{"formula": "Pt3Au", "sg": "Cmmm", "xc": "HSE", "density of states within about 0.2 eV of the Fermi level [states/eV per atom]": 0.749}
{"formula": "rhombohedral aluminium carbide", "sg": "R-3m, rhombohedral", "case": "-1.5% biaxial strain in the (11-20) plane", "lab value": "unstrained Al4C3 (R-3m): band gap = 3.0 eV (approximate value)", "xc": "DD-r2SCANH", "calculated band gap [eV]": 2.18}
{"formula": "Si3Ge3N8", "sg": "R-3m", "xc": "GGA-PBEsol", "bulk modulus [GPa]": 268}
{"formula": "ZrGeO4 (zirconium germanate)", "sg": "Cmmm, orthorhombic", "lab value": "ZrGeO4 (I41/a): volume = 10.41 Å³/atom (diffraction)", "xc": "GGA-PBEsol", "volume [Å³ per atom]": 11.1}
{"formula": "Tl2BaSn2Te4", "sg": "C2/m, monoclinic", "case": "+1.5% uniaxial strain along [010]", "xc": "r²SCAN", "lowest optical phonon at the zone centre (negative if imaginary) [cm⁻¹]": 17.13}
{"formula": "Ba2ZrGeO6", "sg": "P4/mmm, tetragonal", "xc": "HSE", "density [g/cm³]": 6.631, "mean distance to the nearest neighbour [Å]": 2.132, "lattice constant a [Å]": 4.106, "lattice constant c [Å]": 7.938, "mean distance from the Ge site to its 6 nearest neighbours [Å]": 1.981}
{"formula": "YRh2NiB", "sg": "P4/mmm, tetragonal", "xc": "GGA-PBEsol", "volume [Å³ per atom]": 13.6}
{"formula": "IrNi", "sg": "Pmmn", "xc": "r²SCAN", "volume [Å³ per atom]": 12.5}
{"formula": "CsAlSi", "sg": "P6_3/mmc, hexagonal", "xc": "r²SCAN", "volume [Å³ per atom]": 32.7}
{"formula": "BeHg2ZnS4", "sg": "P3m1", "xc": "PET-OMAD-S (machine-learned potential)", "lowest optical phonon at the zone centre (negative if imaginary) [cm⁻¹]": 20.25}
{"formula": "Mg2CdZnO4", "sg": "R-3m, rhombohedral", "case": "+3% uniaxial strain along [0001], other dimensions held", "xc": "MACE-MPA-0 (machine-learned potential)", "energy relative to the unstrained cell [meV/atom]": 7.822, "uniaxial stress, positive in tension [GPa]": 7.648}
{"formula": "TaVSi2SbP", "sg": "P4mm, tetragonal", "xc": "HISS", "density of states within about 0.4 eV of the Fermi level [states/eV per atom]": 0.152, "energy of mixing from TaVSi2Sb2 and TaVSi2P2 in the P4mm structure [meV/atom]": 119.6}
{"formula": "TiMo7", "sg": "P4/mmm, tetragonal", "xc": "GGA-PBEsol", "volume [Å³ per atom]": 15.3}
{"formula": "In3BiTa4O16", "sg": "P1, triclinic", "xc": "r²SCAN", "volume [Å³ per atom]": 12.5}
{"formula": "Mg3Pt2Au", "sg": "P4/mmm, tetragonal", "case": "+1.5% biaxial strain in the (110) plane", "xc": "r²SCAN", "density of states within about 0.2 eV of the Fermi level [states/eV per atom]": 0.234, "energy relative to the unstrained cell [meV/atom]": 3.584, "mean in-plane stress, positive in tension [GPa]": 2.401}
{"formula": "WRu2Si", "sg": "P4/mmm, tetragonal", "xc": "SCAN+rVV10", "volume [Å³ per atom]": 13.3}